DFT results

r2SCAN+D4 predicts that tetragonal lanthanum dicarbide in I4/mmm has a volume of 17.0 Å³ per atom. Experimentally, LaC2 (I4/mmm) has a volume of 16.95 Å³/atom (diffraction).

r2SCAN0 predicts that zincblende gallium phosphide in F-43m has a highest phonon at Γ with LO-TO splitting of 412 cm⁻¹ and a LO phonon at Γ of 412 cm⁻¹. Measurements on it find a zone-centre LO phonon of 51 meV (298 K).

BLYP predicts that tetragonal BaMn$_2$P$_2$ in I4/mmm has a lattice constant a of 4.037 Å and a lattice constant c of 13.212 Å. When it is measured, a = 4.038, c = 13.065 Å (ThCr2Si2-type tetragonal, 300 K, powder XRD).

optB86b-vdW predicts that LaNi12B6 in Cmc21 has a volume of 10.2 Å³ per atom. When it is measured, the volume is 10.37 Å³/atom (diffraction).

rVV10 predicts that Ca10Ge16B6O51 in Pba2 has a volume of 11.8 Å³ per atom.

PBE0 gives bismuthinite (bismuth sulfide) a lattice constant a of 11.720 Å, a lattice constant b of 3.978 Å and a lattice constant c of 11.192 Å. In the lab, it shows a = 11.269, b = 3.972, c = 11.129 Å (diffraction, on the paper's own axes).

BEEF-vdW, with its ensemble's spread predicts that zincblende zinc sulfide in F-43m has a formation energy of -0.84 eV per atom. Measurements on it find a formation enthalpy of -206.1 kJ/mol, or -1.068 eV/atom.

PET-OMat, Reuss's bound at 300 K, on a structure that the potential relaxed and DFT didn't predicts that strontianite (strontium carbonate) in Pnma has a bulk modulus of 49 GPa. Experiment gives it a bulk modulus of 58 GPa (strontianite, diamond-anvil direct volume measurement).

PBEsol gives tetragonal LaCoGe$_3$ in I4mm a volume of 18.1 Å³ per atom. In the lab, it shows a volume of 18.67 Å³/atom (diffraction).

vdW-DF-cx predicts that OsSe2 in Pa-3 has a lattice constant a of 5.964 Å. In the lab, it shows a = 5.945 Å (pyrite type).

HSE06 predicts that rhombohedral nickel orthotellurate in R3 has a lattice constant a of 5.104 Å and a lattice constant c of 13.799 Å. In experiments on Ni3TeO6 (R3), a = 5.103, c = 13.755 Å (diffraction).

revPBE+D3 predicts that orthorhombic nickel orthovanadate in Cmce (remark: D3 may have made this false) has a volume of 10.6 Å³ per atom. When it is measured, the volume is 10.70 Å³/atom (299 K, diffraction).